DFT results

At the EAM (force field) level, auricupride (Cu3Au) shows a volume of 13.0 Å³ per atom. As measured, it has a volume of 13.08 Å³/atom (diffraction).

According to DFT (PBEsol), cubic strontium titanium trioxide has a volume of 11.8 Å³ per atom. In experiments on it, the volume is 11.91 Å³/atom (diffraction).

At the DFT (PBEsol) level, cubic RbPbI3 (rubidium triiodoplumbate) (#221) (at 2 GPa) shows a volume of 44.0 Å³ per atom.

According to rigid-ion Morse (force field), orthorhombic ordered Mg0.75Zn0.25O (#44) (-1% uniaxial strain along [100]) has a volume of 11.1 Å³ per atom.

According to DFT (PBEsol), monoclinic MnSb4 (#12) has a volume of 25.8 Å³ per atom.

According to DFT (PBEsol), CoAg (R-3m) (+0.75% uniaxial strain along [0001]) has a volume of 13.8 Å³ per atom.

At the DFT (PBE) level, monoclinic Si8C7Ge (#6) (-1% biaxial strain in the (001) plane) shows a volume of 11.4 Å³ per atom.

According to DFT (PBE), monoclinic WSnO5 (#6) (-2.4% uniaxial strain along [100]) has a volume of 13.7 Å³ per atom.

At the MACE-MPA-0 (machine-learned potential) level, hexagonal Co3Ti3Ge2Si (#174) (-1.5% biaxial strain in the (10-10) plane) shows a volume of 13.4 Å³ per atom.

According to DFT (PBE), Y4N3F3 (P2/m) has a volume of 15.5 Å³ per atom.

According to SevenNet-0 (machine-learned potential), orthorhombic ordered In0.25Ga0.75As (#38) (+3% biaxial strain in the (001) plane) has a volume of 25.9 Å³ per atom.

According to DFT (r2SCAN), InGaAlAs3 (Cm) has a volume of 24.6 Å³ per atom.

At the r2SCAN+D3(BJ) level, InGa3Se4 (P3m1) shows a volume of 25.7 Å³ per atom.

According to TPSS, cubic BaCsI3 (#221) has a volume of 63.3 Å³ per atom.

At the PET-OMat-S (machine-learned potential) level, PtCuAl (P3m1) (at 9 GPa) shows a volume of 13.6 Å³ per atom.

According to revTPSS, cubic Al12Ti (#204) has a volume of 16.8 Å³ per atom.

According to DFT (PBE), monoclinic ordered Ga1.5In0.5O3 (#8) (at 4 GPa) has a volume of 11.2 Å³ per atom.

At the DFT (PBEsol) level, tetragonal CaNa2OF2 (#123) (-0.5% biaxial strain in the (001) plane) shows a volume of 16.3 Å³ per atom.

According to DFT-LDA, tetragonal Zn3SnTe4 (#123) (at 1 GPa) has a volume of 24.0 Å³ per atom.

At the DFT (PBE) level, trigonal Mg2CaSb2 (#164) shows a volume of 28.9 Å³ per atom. Measurements on it find a volume of 28.51 Å³/atom (diffraction).

At the GFN1-xTB (tight binding) level, trigonal In6P5As (#156) shows a volume of 26.8 Å³ per atom.

According to DFT (PBEsol), orthorhombic ordered Hf0.25Zr0.5Ti0.25O2 (#21) (C222 order with 100% unlike pairs) has a volume of 13.4 Å³ per atom.

According to DFT-LDA, alpha-beryllium dichloride has a volume of 20.1 Å³ per atom. Experimentally, BeCl2 (Ibam) has a volume of 22.58 Å³/atom (diffraction).

According to GFN1-xTB (tight binding), rhombohedral ordered Mo0.25W0.75S2 (#160) (-0.75% biaxial strain in the (0001) plane) has a volume of 16.8 Å³ per atom.